DFT results

L12 FeNi<sub>3</sub> (Pm-3m, No. 221) | SCAN (remark: doubtful) | Fermi velocity averaged over the Fermi surface: 3.905 10⁵ m/s
S<sub>7</sub>SeSn<sub>3</sub>Zr (P3m1, No. 156) | PBE+D3(BJ) | enthalpy of formation: -0.8 eV per atom
Ga<sub>2</sub>In<sub>2</sub>SSe<sub>3</sub> (P3m1, No. 156) | DFT (PBEsol) | reciprocal of the direction-averaged inverse hole effective mass: 0.146 m_e
CdHg<sub>6</sub>Se<sub>2</sub>Te<sub>5</sub> (R3m, No. 160) | MACE-MPA-0 (machine-learned potential) | mean atomic volume: 35 Å^3/atom
wurtzite BN | GFN1-xTB (tight binding) | Hill shear modulus: 361.2 GPa | Young's modulus E in the Hill approximation: 827.1 GPa | elastic stiffness coefficient c<sub>11</sub>: 905.1 GPa | elastic stiffness coefficient c<sub>12</sub>: 169.1 GPa | elastic stiffness coefficient c<sub>13</sub>: 76.54 GPa | elastic stiffness coefficient c<sub>33</sub>: 1041 GPa; vs observed: BN (phase not stated): Young's modulus 33.8 GPa (ceramic, 298 K, perpendicular to grain); BN (zincblende, F-43m): shear modulus 399 GPa (single crystal, Brillouin scattering)
O<sub>4</sub>TiV (P2<sub>1</sub>/c, No. 14), (001) plane strained biaxially by +1.5% | DFT-LDA | net magnetic moment μ: 0.2 Bohr magnetons per atom
AlNbO<sub>4</sub> (P2<sub>1</sub>/c, No. 14) | SevenNet-0 (machine-learned potential) | lowest optical phonon frequency at Γ (imaginary shown as negative): -199.0 cm-1
W2Se3S, sheet, +2% biaxial strain in its plane | r²SCAN+rVV10 | computed smallest direct gap: 1.511 eV
In<sub>2</sub>P<sub>2</sub>Sr (P6<sub>3</sub>/mmc, No. 194), under uniaxial strain of -3% in the [0001] direction | DFT (PBEsol) | unit-cell edge length a: 4.123 Å | unit-cell parameter c: 17.21 Å | density: 4.971 g/cc | mean distance to the closest neighbouring atom: 2.697 Å | d<sub>min</sub>(Sr–first shell): 3.015 Å | distance from Sr to its farthest first-shell neighbor: 3.015 Å; vs observed: unstrained In2P2Sr (P63/mmc): a = 4.095, c = 17.812 Å (90 K, diffraction)
CaFe<sub>4</sub>MgO<sub>8</sub> (Pmn2<sub>1</sub>, No. 31) | PBE+U | enthalpy of formation: -2.1 eV per atom
GeO<sub>2</sub>Sn (Cm, No. 8) | DFT (r2SCAN) (remark: doubtful: it includes the strain energy of another functional's geometry) | enthalpy of formation: -1.1 eV per atom
PW (F-43m, No. 216) | DFT (PBEsol) | DOS near E<sub>F</sub> (about ±0.2 eV): 1.371 states/eV per atom | Fermi velocity averaged over the Fermi surface: 3.541 10⁵ m/s | relative energy E<sub>rel</sub> vs. the WC-type polymorph: 1116 meV/atom
ClO<sub>4</sub>TbY<sub>2</sub> (P4/mmm, No. 123), pressure: 3 GPa | DFT (PBE) | mean atomic volume: 16 Å^3/atom
beta-Si3N4 (P63/m), -0.75% biaxial strain in the (10-10) plane | DFT (PBEsol) | computed energy gap: 4.3 eV; vs observed: unstrained Si3N4 (γ, spinel, Fd-3m): band gap 5.05 eV (direct)
FeMoNi<sub>2</sub> (Pmmm, No. 47) | MACE-MPA-0 (machine-learned potential) | mean atomic volume: 12 Å^3/atom
Ca<sub>3</sub>GeS (Pm-3m, No. 221) | WC (remark: doubtful: it includes the strain energy of another functional's geometry) | enthalpy of formation: -1.0 eV per atom
zinc-blende CdSe (F-43m) | GW (G0W0@PBE) | computed smallest direct gap: 1.265 eV; vs observed: band gap 1.7 eV (sphalerite, 300 K, direct)
F<sub>5</sub>P (P6<sub>3</sub>/mmc, No. 194), fixed AsF<sub>5</sub> cell | DFT-LDA | computed energy gap: 7.3 eV
C<sub>2</sub>CoNi (P4/mmm, No. 123) | DFT (r2SCAN) | net magnetic moment μ: 0.3 Bohr magnetons per atom
w-AlN, under uniaxial strain of +0.8% in the [0001] direction | hybrid DFT (HSE06) | computed smallest direct gap: 5.358 eV; vs observed: unstrained AlN (2H, P63mc): band gap 6.2 eV (300 K)
ZrTaCu2 (Pmma) | DFT (PBE) | enthalpy of formation: 0.1 eV per atom
Al<sub>5</sub>BN<sub>5</sub>P (P3m1, No. 156), under uniaxial strain of +0.8% in the [0001] direction | DFT-LDA (remark: doubtful) | CBM effective mass: 0.66 m_e
2H-PbI2 (P-3m1), +1.5% biaxial strain in the (0001) plane | rev-vdW-DF2 | energy relative to the unstrained structure: 1.467 meV/atom | average in-plane stress (tensile positive): 0.363 GPa
CoFe<sub>2</sub>Ni (P4mm, No. 99), under uniaxial strain of +1.5% in the [110] direction | DFT (PBEsol) | unit-cell edge length a: 2.908 Å | unit-cell parameter c: 15.67 Å | density: 8.625 g/cc | mean distance to the closest neighbouring atom: 2.420 Å | d<sub>min</sub>(Fe–first shell): 2.407 Å | distance from Fe to its farthest first-shell neighbor: 2.908 Å